| Formula | Symmetry | Case | measured | Functional | Remark | Result |
|---|---|---|---|---|---|---|
| InAl4P3Sb2 | R3m, no. 160 | - | - | r²SCAN | without LO-TO splitting | top zone-centre optical mode 452 cm⁻¹ |
| Ge3O4 | P21/c, no. 14 | +0.75% uniaxial strain along [001] | - | r²SCAN+rVV10 | - | unit-cell parameter a 7.483 Å; unit cell dimension b 4.472 Å; c-axis lattice parameter 5.347 Å; density 5.243 g/cm^3; average distance from each atom to its closest neighbor 1.887 Å; shortest Ge–neighbor distance in the first coordination shell 1.885 Å |
| scandium zinc rhodium oxide (ScZnRhO4) | Imma, no. 74 | - | - | MACE-MPA-0 (machine-learned potential) | - | Voigt–Reuss–Hill shear modulus 49.61 GPa; E_VRH 134.5 GPa; Poisson's ratio from the Hill-averaged bulk and shear moduli 0.356; vL (polycrystal) 6.296 km s⁻¹; transverse elastic wave velocity in the polycrystal 2.980 km s⁻¹; elastic Debye temperature θD 438.8 K |
| Sr3InO | Pm-3m | - | - | PBEsol | - | DOS within ~0.2 eV of EF 0.978 states/eV per atom; Voigt–Reuss–Hill shear modulus 17.72 GPa; E_VRH 46.68 GPa; elastic stiffness constant C11 51.08 GPa; elastic stiffness constant C12 38.38 GPa; elastic stiffness constant C44 34.14 GPa |
| SrBe2PAs | I4mm, no. 107 | - | - | TM | - | electron band mass 0.61 m0 |
| CsH2As | Amm2 | - | - | PET-OMat-S+D3(BJ) (machine-learned potential) | - | average volume per atom 23 Å³/atom |
| AlInB2PAs3 | Cm, no. 8 | - | - | r²SCAN | doubtful: the cell and its end members may not have kept one structure | enthalpy of mixing ΔH_mix from the Cm end members In2B2PAs3 and Al2B2PAs3 -4.207 meV/atom |
| RbIO3 | Pmn21 | - | RbIO3 (R3m): band gap 4.0 eV (powder) | HSE06 | - | computed E_gap 4.1 eV |
| In2Al4N5P | P3m1 | - | - | PET-OMat-S (machine-learned potential) | without LO-TO splitting | top zone-centre optical mode 766 cm⁻¹ |
| SiF3 | Fm-3m, no. 225 | - | - | PBEsol | without LO-TO splitting | top zone-centre optical mode 651 cm⁻¹ |
| Zn4La | I4/mmm | - | Zn4La (Cmcm): formation enthalpy -162 kJ/mol (powder, 298 K, solution calorimetry in liquid tin) | r²SCAN | - | ΔHf -0.3 eV atom⁻¹ |
| Ga2Al2BAs5 | R3m, no. 160 | +0.5% biaxial strain in the (10-10) plane | - | PET-OMat-S+D3(BJ) (machine-learned potential) | without LO-TO splitting | top zone-centre optical mode 631 cm⁻¹ |
| BeTe | P42/mnm | - | - | PBEsol | - | average volume per atom 23 Å³/atom |
| 2H-NbS2 | P63/mmc, no. 194 | +2.25% shear strain between [1-100] and [0001] | - | rVV10 | - | minimum optical phonon frequency ω_min at the Γ point (imaginary modes negative) 31.08 cm⁻¹ |
| Ti2CoAl3 intermetallic | R-3m, no. 166 | - | - | SevenNet-0 (machine-learned potential) | without LO-TO splitting | top zone-centre optical mode 509 cm⁻¹ |
| anatase TiO2 | - | - | optical gap 3.2 eV (the edge, not the first allowed direct transition, at room temperature, by optical absorption) | LDA (VWN) | - | computed E_gap 2.0 eV |
| CoTe5 | P2/m | at 1 GPa | - | r²SCAN | - | minimum optical phonon frequency ω_min at the Γ point (imaginary modes negative) -34.97 cm⁻¹ |
| Y2O2ClBr | P4mm, no. 99 | - | - | PBEsol | - | minimum optical phonon frequency ω_min at the Γ point (imaginary modes negative) 81.83 cm⁻¹; mean high-frequency relative permittivity 4.364; mean long-wavelength refractive index 2.089; optical birefringence (extraordinary minus ordinary) -0.109 |
| IrIn2 intermetallic | C2/m, no. 12 | +3% biaxial strain in the (001) plane | - | r²SCAN | - | average volume per atom 21 Å³/atom |
| SnSTe | R-3m | - | - | r²SCAN+D3(BJ) | - | minimum optical phonon frequency ω_min at the Γ point (imaginary modes negative) 23.69 cm⁻¹ |
| Y3Cu intermetallic | P4/mmm, no. 123 | - | - | PBEsol | - | ΔHf -0.1 eV atom⁻¹ |
| Ca2Cu4SeO3 | Cm, no. 8 | - | - | PBEsol | without LO-TO splitting | top zone-centre optical mode 431 cm⁻¹ |
| HfZrCSe | R3m, no. 160 | on the lattice of HfZrCS | - | PBEsol | - | average distance from each atom to its closest neighbor 2.359 Å; avg. NN distance at the Se site (6 neighbors) 2.672 Å |
| barium titanium fluoride (BaTiF6) | R-3m, no. 166 | +2.4% uniaxial strain along [11-20], other dimensions held | - | GW (G0W0 from r²SCAN) | - | computed E_gap 8.6 eV |
| lanthanum aluminum tantalum oxide (LaAlTa2O8) | Imm2, no. 44 | - | - | r²SCAN+D3(BJ) | - | ΔHf -3.2 eV atom⁻¹ |
| Mg2HgSTe2 | Imm2, no. 44 | - | - | DD-RSH-CAM | - | computed E_gap 2.1 eV |
| sodium nickel palladium selenide (Na2NiPd2Se4) | Fmmm, no. 69 | - | - | HSE06 | - | electron band mass 0.38 m0 |
| BaAg2HfSe3S | P1, no. 1 | - | - | AM05 | doubtful: it includes the strain energy of another functional's geometry | ΔHf -1.0 eV atom⁻¹ |
| Ni2GeO6 | C2/m, no. 12 | - | - | rVV10 | without LO-TO splitting | top zone-centre optical mode 611 cm⁻¹ |
| NbRhPb intermetallic | F-43m, no. 216 | - | - | r²SCAN | without LO-TO splitting | top zone-centre optical mode 206 cm⁻¹ |
| scheelite-type LaAsO4 | - | - | - | MACE-MPA-0+D3(BJ) (machine-learned potential) | - | average volume per atom 13 Å³/atom |
| Ag2AuTlTiS4 | P-42m | - | - | r²SCAN | - | ΔHf -0.6 eV atom⁻¹ |